First-principles data

We ran r²SCAN on orthorhombic CsF4O2RbW (Ama2, no. 40) and found that its net magnetic moment μ is 0.0 Bohr magnetons per atom.
When monoclinic Cs2ZnSnS4 (cesium zinc tin sulfide) (C2/c, no. 15) (temperature: 300) is calculated with HSE, the c-axis lattice thermal conductivity at room temperature from the Boltzmann transport equation with HSE06 is 0.33 W/(m·K).
When orthorhombic NaCuO2 (sodium copper oxide) (Cmcm, no. 63) is calculated with r²SCAN+U, the formation energy from the elements is -1.1 eV per atom.
When a (11-20) slab of hexagonal CaCuZn4 intermetallic (P-6m2, no. 187) is calculated with GGA-PBEsol, the surface energy γ is 1.1 J m-2.
We ran r²SCAN on hexagonal CP3V4 (P63/mmc, no. 194) and found that its bulk modulus B0 is 207 GPa.
When orthorhombic As4HgSi2Zn (P2221, no. 17) is calculated with HSEsol, the theoretical minimum direct band gap is 1.37 eV, the theoretical band gap in the presence of spin-orbit coupling is 1.29 eV, the density is 5.81 g cm⁻³ and the formation energy with respect to competing phases is 10 meV atom⁻¹.
When rhombohedral Au3HP4Si4 (R3m, no. 160) is calculated with Meep, on r²SCAN with the gap of HSE06, the wire-grid polarizer extinction ratio at 248 nm is 40.5 dB and the WGP transmission T (λ = 248 nm) is 40 %.
We ran r²SCAN+rVV10 on orthorhombic AlC2N4Na (Pnma, no. 62) and found that its bulk modulus B0 is 53 GPa.
When monoclinic ordered InSe0.25S0.75 (Cc, no. 9) (gap: HSE06, wavelength: 633, thickness: 500) is calculated with r²SCAN with independent particles and HSE06's gap, where absorption reaches 1 per μm (remark: by direct transitions alone, 0.12 eV above the indirect gap), the E(α = 1 μm⁻¹) is 2.37 eV.
We ran HSE06+D3 on trigonal SbSiTe3 (P-31c, no. 163) and found that its theoretical electronic band gap is 0.7 eV. In the lab, SbSiTe3 (R-3) shows a band gap of 0.6 eV (powder, optical absorption edge).
When tetragonal GeMgP2 (I-42d, no. 122) (temperature: 300) is calculated with r²SCAN, the lattice contribution to the c-axis thermal conductivity at room temperature from Boltzmann transport theory at the r2SCAN level is 25.84 W/(m·K).
We ran r²SCAN+rVV10 on orthorhombic Sr2LaO3 (strontium lanthanum oxide) (Immm, no. 71) and found that its lowest optical phonon frequency at Γ is 121 cm-1 and its maximum zone-center phonon frequency without the nonanalytic correction is 343 cm-1.
We ran AMSET without the carriers' screening of phonons (r²SCAN's bands fitted to HSE06's, with spin-orbit coupling) on orthorhombic BiScTe3 (bismuth scandium telluride) (Pnma, no. 62) (temperature: 600, bands: hse06, carriers: holes, doping: 19) and found that its AMSET-calculated hole mobility μh at 600 K is 9 cm²/Vs, its AMSET hole mobility along the second-best axis at 600 K is 5 cm²/Vs, its fraction of hole scattering due to polar phonons in the pure crystal at 600 K is 97 %, its 1/τ_POP (holes, pure crystal, 600 K) is 219.4 per ps, its AMSET-calculated mobility at 600 K for a hole concentration of 10¹⁹ cm⁻³ is 9 cm²/Vs and its hole conductivity σp from AMSET (10¹⁹ holes/cm³, 600 K) is 14 S/cm.
When BeIn6As4Se4 (F-43m) is calculated with r²SCAN+rVV10, the net magnetic moment μ is 0.0 Bohr magnetons per atom.
We ran r²SCAN+U on CaNiSi2O6 (C2/c) and found that its elastic shear modulus is 70 GPa and its Young's modulus is 176 GPa.
We ran GGA-PBEsol on HfZr2TiReOs3 (P4mm) and found that its elastic shear modulus is 102 GPa and its Young's modulus is 266 GPa.
We ran HSE06+D3 on hexagonal K2ZrO3 (potassium zirconium oxide) (P63/mcm, no. 193) and found that its mean atomic volume is 15 Å³ per atom. Experiment gives K2ZrO3 (Pnma) a volume of 18.20 Å³/atom (diffraction).
When monoclinic KNbS2 (potassium niobium sulfide) (P21/m, no. 11) is calculated with r²SCAN+rVV10, the density is 4.00 g cm⁻³, the formation energy with respect to competing phases is 60 meV atom⁻¹, the cohesive energy Ec is 4.83 eV per atom and the density of states at the Fermi level is 0.18 per eV per atom.
When tetragonal Ag2AlBiO12Te2Zn2 (I41/acd, no. 142) (temperature: 300) is calculated with r²SCAN, the lattice thermal conductivity along the most conductive direction at room temperature (BTE, r2SCAN) is 1.84 W/(m·K), the isotopically pure average lattice thermal conductivity at room temperature (r2SCAN, BTE) is 1.70 W/(m·K), the four-phonon contribution to the total scattering rate of heat-carrying phonons at room temperature (BTE, r2SCAN) is 10.5 %, the κ-weighted median phonon MFP (r2SCAN, BTE, 300 K) is 38.1 nm, the κph,a (300 K, r2SCAN BTE) is 1.84 W/(m·K) and the BTE-calculated b-direction phonon thermal conductivity κph at room temperature in r2SCAN is 1.84 W/(m·K).
When monoclinic Sc3TaO7 (scandium tantalum oxide) (C2/m, no. 12) (temperature: 300) is calculated with Boltzmann equation in the hybrid HSE06, the mean fractional phonon linewidth ⟨Γ/ω⟩ at room temperature from HSE06 is 1.7 % and the wave-like tunneling fraction of κL at room temperature from the Boltzmann transport equation with HSE06 is 6.92 %.
When tetragonal CaPt2Be2 intermetallic (I4/mmm, no. 139) is calculated with r²SCAN, the formation energy from the elements is -0.7 eV per atom.
We ran HSE on hexagonal MoBe4C3 (molybdenum beryllium carbide) (P63/mmc, no. 194) and found that its theoretical electronic band gap is 0.9 eV.
When NaLiV2Mo2O12 (P-1) is calculated with r²SCAN+rVV10, the formation energy from the elements is -2.4 eV per atom.
When hexagonal Tl2ThF6 (thallium thorium fluoride) (P-62m, no. 189) (element: F) is calculated with PET-MAD, harmonic, on a structure that the potential relaxed and DFT didn't, the wavenumber of the lowest-lying q = 0 optical phonon computed with an ML potential (negative for an unstable mode) is 26 cm-1, the highest Γ-point phonon frequency without LO-TO splitting (machine-learning potential) is 445 cm-1, the lowest phonon frequency at cell-doubling wavevectors from a machine-learning potential (negative if imaginary) is 24 cm-1, the imaginary soft-mode frequency from an ML potential (most negative value, 0 if none) is 0 cm-1, the maximum phonon frequency (machine-learning potential) is 454 cm-1 and the ⟨ωph⟩ (ML potential) is 179 cm-1.
When hexagonal Ca4ZnSi7 (calcium zinc silicide) (P-6m2, no. 187) is calculated with r²SCAN, the formation energy from the elements is -0.4 eV per atom.
We ran r²SCAN on Ru3Pt3Ga10 (P-4n2) and found that its elastic shear modulus is 72 GPa and its Young's modulus is 189 GPa.
When orthorhombic SSe2Zr2(100) (Fddd, no. 70) is calculated with r²SCAN, the surface energy γ is 0.5 J m-2.
We ran r²SCAN on a (110) slab of tetragonal GaSe (gallium selenide) (I4/mcm, no. 140) and found that its ionization potential (IP) is 5.0 eV. When GaSe (phase not stated) is measured, the ionisation energy is 5.4 eV.
We ran AMSET without the carriers' screening of phonons (r²SCAN's bands fitted to HSE06's, with spin-orbit coupling) on orthorhombic HgAs4 (mercury arsenide) (P212121, no. 19) (temperature: 600, bands: hse06, carriers: electrons, doping: 19) and found that its n-type carrier mobility at 600 K computed with AMSET is 59 cm²/Vs, its electron drift mobility along the second-best axis at T = 600 K from AMSET is 63 cm²/Vs, its polar optical phonon (POP) fraction of intrinsic electron scattering at 600 K is 95 %, its electron POP scattering rate at 600 K (undoped crystal) is 67.9 per ps, its electron drift mobility μ computed using AMSET at a carrier density of 10¹⁹ cm⁻³ and 600 K is 52 cm²/Vs and its σ (AMSET, ne = 10¹⁹ cm⁻³, T = 600 K) is 83 S/cm.
We ran HSE on monoclinic Na3TaO4 (sodium tantalum oxide) (P2/c, no. 13) and found that its theoretical minimum direct band gap is 6.36 eV.
When Mo2O3(PO4)2 (Pc) is calculated with r²SCAN+U, the elastic shear modulus is 29 GPa and the Young's modulus is 64 GPa.
When monoclinic GeNb2Te4 (P21/c, no. 14) is calculated with r²SCAN+rVV10, the formation energy from the elements is -0.6 eV per atom.